DFT results

Q: What does PBEsol give for the (100) surface of LiCoPO4 (I-4) (4.8 Å film)?
A: The largest on-site spin moment is 2.527 Bohr magnetons.

Q: What does PBE give for a sheet of NbSe2 (P63/mmc) (5 layers)?
A: The electronic DOS in a window of about ±0.2 eV centered on the Fermi energy is 0.868 states/eV per atom.

Q: What does PBEsol give for Ga1 O6 Ti3 (R3)?
A: The mass density is 5.058 g/cm3, the average distance from each atom to its closest neighbor is 1.959 Å, the a is 5.053 Å, the unit-cell edge length c is 13.78 Å, the average distance from Ga to its 6 nearest neighbors is 2.011 Å and the average distance from Ti to its 6 nearest neighbors is 2.036 Å.

Q: What does GLLB-SC give for a sheet of Si3H (P-3m1) (2 layers)?
A: The electron band mass is 0.22 m0.

Task: estimate the PBE result for LaScO3 (lanthanum scandate) (P21/m).
Answer: ⟨ε∞⟩ 4.136 and n_avg (long-wavelength limit, mean over directions) 2.034
Measurements on LaScO3 (Pnma) find a refractive index of 2.15 (film, ellipsometry at 400 nm).

Task: estimate the PW91 result for a neutral arsenic monovacancy (VAs) in Li3As (lithium arsenide) (Fm-3m) (64-atom supercell) (remark: doubtful).
Answer: cell spin magnetic moment 0.204 Bohr magnetons and largest on-site spin moment 0.011 Bohr magnetons

Q: What does HSE06 give for the (010) surface of ScCu2InO4 (C2/m) (4.8 Å film)?
A: The electron affinity χ is 3.10 eV.

Task: estimate the PBEsol result for the (11-20) surface of AgAlS2 (silver aluminum sulfide) (P3m1) (t_film = 5.2 Å).
Answer: ionization potential 5.50 eV

Q: What does MACE-MPA-0 (machine-learned potential) give for the (110) surface of Ru1 Ta2 W1 (P4/mmm) (t_film = 9.0 Å)?
A: The surface energy σ is 2.67 J m-2.

Task: estimate the PBE+D3(BJ) result for a nanosheet of Hf1 S1 Se1 (C2/m) (1-layer slab) (remark: doubtful: the k-points may have missed a band edge, or a crossing of bands).
Answer: electron band mass 0.37 m0

Task: estimate the LDA (VWN) result for a sheet of MoTe2 (P21/m) (2 layers).
Answer: electronic DOS in a window of about ±0.2 eV centered on the Fermi energy 0.324 states/eV per atom

Q: What does LDA give for Cd1 Se1 Sn1 Te1 (R3m)?
A: The electronic DOS in a window of about ±0.4 eV centered on the Fermi energy is 0.193 states/eV per atom.